Calculated properties

hexagonal CsAcS2 in P6_3/mmc, no. 194 | LDA | elastic stiffness constant C13 26.26 GPa | elastic stiffness constant C33 62.32 GPa | elastic stiffness constant C44 19.99 GPa | Poisson's ratio (Voigt–Reuss–Hill average) 0.287 | aggregate compressional wave velocity VP 3.545 km s⁻¹ | polycrystalline shear wave velocity 1.936 km s⁻¹
rhombohedral Sr2SbI in R-3m, no. 166 | HSE06 | computed band gap Eg 1.84 eV
tetragonal YNiHgGe2 in I-4m2, no. 119, +2.25% biaxial strain in the (001) plane, other dimensions held | PBEsol+DMFT | maximum PM-phase persistent d-shell moment 0.042 μB | largest equal-time local magnetic moment of any d shell 0.952 μB | quasiparticle mass renormalization 1.177
La3AsS2 in Immm | HSE06 | minimum optical phonon frequency ω_min at the Γ point (imaginary modes negative) 92.36 cm⁻¹
tetragonal CsInTe2 in I-4m2, no. 119 | TPSSh | computed band gap Eg 1.33 eV [measured: CsInTe2 (I4/mcm): band gap 2.16 eV]
orthorhombic Ti4LiCu in Cmmm, no. 65, on the lattice of Zr4LiCu | r2SCAN | mean density of states in a window of roughly ±0.2 eV centred on EF 0.847 states/eV per atom
hexagonal Hf5Zn in P-62m, no. 189 | rVV10 (remark: doubtful: it includes the strain energy of another functional's geometry) | formation energy 0.03 eV atom⁻¹
triclinic CuGeF6 in P-1, no. 2 | MS-B86bl (remark: doubtful: it includes the strain energy of another functional's geometry) | formation energy -1.93 eV atom⁻¹
hexagonal Hf3ZrV2N6 in P-6m2, no. 187 | MACE-MPA-0 (machine-learned potential) | minimum optical phonon frequency ω_min at the Γ point (imaginary modes negative) 64.59 cm⁻¹
Ga3B2P3Sb2 in R3m, +0.5% biaxial strain in the (0001) plane | r2SCAN | lattice parameter a 3.812 Å | cell parameter along the c axis 47.08 Å | density ρ 4.771 g/cc | mean nearest-neighbour distance 2.260 Å | smallest first-neighbour distance of boron 1.970 Å | largest B–ligand distance in the first coordination shell 2.274 Å
rhombohedral InGaSe2 in R3m, no. 160 | TASK | electron effective mass 0.18 m_e
orthorhombic antimony(III) oxide in Pccn, no. 56 | HSE06 | computed band gap Eg 3.20 eV [measured: band gap 3.32 eV (powder, UV-Vis diffuse reflectance)]
MgPt2In in I4/mmm | optB88-vdW | mean density of states in a window of roughly ±0.2 eV centred on EF 0.282 states/eV per atom | mean Fermi velocity ⟨vF⟩ 9.073 10⁵ m/s
orthorhombic Zr2RuSi2 in Immm, no. 71, +0.5% uniaxial strain along [001] | PBEsol+DMFT | maximum PM-phase persistent d-shell moment 0.101 μB | largest equal-time local magnetic moment of any d shell 1.473 μB | quasiparticle mass renormalization 1.046
orthorhombic Ga3AlAsSb3 in Pmm2, no. 25, +2.4% biaxial strain in the (100) plane | HSE06 | computed band gap Eg 0.43 eV
ZrInAl2 in P4/mmm | r2SCAN | average volume per atom 18.7 Å³ per atom
β′-molybdenum(VI) oxide in P2_1/c, no. 14 | HSE06 | computed direct gap Eg,dir 2.829 eV [measured: MoO3 (orthorhombic alpha-MoO3, Pnma): smallest direct gap 3.2 eV (nanostructure, diffuse reflectance spectroscopy)]
AgScSe2 in R-3m | MACE-MPA-0 (machine-learned potential) (remark: without LO-TO splitting) | highest-frequency Γ mode without LO–TO splitting 227 cm⁻¹
monoclinic SrPbHgO2ICl in Cm, no. 8 | MACE-MPA-0 (machine-learned potential) | K0 22 GPa
monoclinic Y2Se3 (yttrium sesquiselenide) in C2/c, no. 15 | AM05 (remark: doubtful: it includes the strain energy of another functional's geometry) | formation energy -1.86 eV atom⁻¹
rhombohedral Al6GaP4As3 in R3m, no. 160 | PBEsol | reciprocal of the direction-averaged inverse hole effective mass 0.285 m_e
cubic HfCu2In in Fm-3m, no. 225 | HSE06 | average volume per atom 16.3 Å³ per atom
rhombohedral Be3Cd2Zn2S7 in R3m, no. 160, on the lattice of Be3Cd2Zn2Se7 | r2SCAN | mean nearest-neighbour distance 2.320 Å | mean radius of the first coordination shell around the sulfur site 2.394 Å
tetragonal Si7C in P-4m2, no. 115, -0.5% biaxial strain in the (001) plane | HSE06 (remark: doubtful) | computed direct gap Eg,dir 0.279 eV
Hg4Zn3Se2Te5 in R3m | PBEsol (remark: without LO-TO splitting) | highest-frequency Γ mode without LO–TO splitting 211 cm⁻¹
rhombohedral Mg2Ga3 in R-3m, no. 166 | PBEsol | density ρ 4.571 g/cc | mean nearest-neighbour distance 2.796 Å | lattice parameter a 3.153 Å | cell parameter along the c axis 32.63 Å | mean bond length between the Ga site and its 12 nearest neighbours 2.984 Å
cubic NaSrAs in F-43m, no. 216 | TM | average volume per atom 30.5 Å³ per atom [measured: NaSrAs (P-62m): volume 27.04 Å³/atom (diffraction)]
monoclinic SnGe in Cm, no. 8 | HISS | average volume per atom 28.1 Å³ per atom
tetragonal MoNbAl2 in P4/mmm, no. 123 | PET-OMat-S (machine-learned potential) | average volume per atom 16.1 Å³ per atom
trigonal ZrPt3S8 in P-3m1, no. 164 | rVV10 | K0 49 GPa
monoclinic BaSrMgP2 in Cm, no. 8 | r2SCAN | average bond length from Ba to its 7 closest atoms 3.332 Å | average bond length from Sr to its 7 closest atoms 3.254 Å
monoclinic Be4Si3CN8 in C2, no. 5 | PET-MAD-S 1.6 (machine-learned potential) (remark: doubtful: the cell and its end members may not have kept one structure) | ΔE_mix vs. I-42d BeCN2 and I-42d BeSiN2 122.4 meV/atom